{"formula": "TaPt3", "sg": "P21/m", "xc": "RPBE", "volume [Å³/atom]": 16, "expt.": "volume 15.35 Å³/atom (diffraction)"}
{"formula": "Zn2MoO4(SeO3)", "sg": "P21", "xc": "vdW-DF2", "volume [Å³/atom]": 15, "expt.": "volume 13.87 Å³/atom (293 K, diffraction)"}
{"formula": "Th2Se5", "sg": "Pbcn", "xc": "r²SCAN", "volume [Å³/atom]": 25, "expt.": "volume 24.07 Å³/atom (diffraction)"}
{"formula": "GdSi", "sg": "Pnma", "xc": "AM05", "volume [Å³/atom]": 22, "expt.": "volume 22.12 Å³/atom (diffraction)"}
{"formula": "chalcopyrite zinc silicon diphosphide", "sg": "I-42d", "xc": "r²SCAN", "volume [Å³/atom]": 19}
{"formula": "ytterbium monoarsenide (YbAs)", "sg": "Fm-3m", "xc": "HSE06+D3", "volume [Å³/atom]": 23, "expt.": "volume 23.12 Å³/atom (diffraction)"}
{"formula": "Ba3Ho2P4S16", "sg": "Pbcn", "xc": "r2SCAN+D3", "volume [Å³/atom]": 25, "expt.": "volume 24.58 Å³/atom (293 K, diffraction)"}
{"formula": "phenakite (beryllium orthosilicate)", "xc": "MACE-MPA-0 (a learned potential that was trained on PBE), at its own relaxed structure and not DFT's", "volume [Å³/atom]": 9, "expt.": "volume 8.75 Å³/atom (298 K, diffraction)"}